Computed values

crystal, symmetry, case, functional, remark, estimated Ce³⁺ 5d–4f photoluminescence (PL) energy [eV]
Ca3Al2Hf2SiO12, I41/acd, -, "an estimate of Ce³⁺'s light (r2SCAN+U ΔSCF and a learned potential's force constants, scaled to measurement)", -, 2.66
K2GdBr5, "Pnma, No. 62", -, "an estimate of Ce³⁺'s light (PBEsol ΔSCF and a learned potential's force constants, scaled to measurement)", -, 3.46
CsSrBr3 (cesium strontium bromide), "Pnma, No. 62", -, "an estimate of Ce³⁺'s light (PBEsol ΔSCF and a learned potential's force constants, scaled to measurement)", -, 3.54
CaCdW2O8, "C2/m, No. 12", -, "an estimate of Ce³⁺'s light (r2SCAN+U ΔSCF and a learned potential's force constants, scaled to measurement)", -, 3.07
BaInI3, "P21/c, No. 14", -, "an estimate of Ce³⁺'s light (r2SCAN+U ΔSCF and a learned potential's force constants, scaled to measurement)", -, 2.78
NaLi2CaAlSiN4, "Pc, No. 7", -, "an estimate of Ce³⁺'s light (PBEsol ΔSCF and a learned potential's force constants, scaled to measurement)", -, 2.05
Li8Sr3Ca3CuP3N12, P21, -, "an estimate of Ce³⁺'s light (r2SCAN+U ΔSCF and a learned potential's force constants, scaled to measurement)", -, 1.26
K2LiGdH6, "Fm-3m, No. 225", -, "an estimate of Ce³⁺'s light (r2SCAN+U ΔSCF and a learned potential's force constants, scaled to measurement)", in a strongly distorted host, 1.95
La5YSc4Al5SiO23N, C2, site: La1, "an estimate of Ce³⁺'s light (PBEsol ΔSCF and a learned potential's force constants, scaled to measurement)", -, 1.71
GdPS4 (gadolinium orthothiophosphate), "I41/acd, No. 142", -, "an estimate of Ce³⁺'s light (PBEsol ΔSCF and a learned potential's force constants, scaled to measurement)", -, 2.58
LiBaMgSiN3, "C2/m, No. 12", -, "an estimate of Ce³⁺'s light (PBEsol ΔSCF and a learned potential's force constants, scaled to measurement)", -, 2.67
SrCa(CO3)2, "R-3, No. 148", -, "an estimate of Ce³⁺'s light (PBEsol ΔSCF and a learned potential's force constants, scaled to measurement)", in a strongly distorted host, 3.42
Cs2NaYI6, "P21/c, No. 14", -, "an estimate of Ce³⁺'s light (r2SCAN+U ΔSCF and a learned potential's force constants, scaled to measurement)", -, 3.12
La3Si6N11, "P4bm, No. 100", -, "an estimate of Ce³⁺'s light (r2SCAN+U ΔSCF and a learned potential's force constants, scaled to measurement)", -, 2.38
SrYAl3O7, "Cmm2, No. 35", -, "an estimate of Ce³⁺'s light (r2SCAN+U ΔSCF and a learned potential's force constants, scaled to measurement)", -, 3.09
GdHO (gadolinium hydride oxide), "F-43m, No. 216", -, "an estimate of Ce³⁺'s light (PBEsol ΔSCF and a learned potential's force constants, scaled to measurement)", -, 2.32
LaLuB2O6, P21/c, -, "an estimate of Ce³⁺'s light (r2SCAN+U ΔSCF and a learned potential's force constants, scaled to measurement)", -, 3.13
gamma-Ca2SiO4, Pnma, site: Ca2, "an estimate of Ce³⁺'s light (PBEsol ΔSCF and a learned potential's force constants, scaled to measurement)", -, 3.04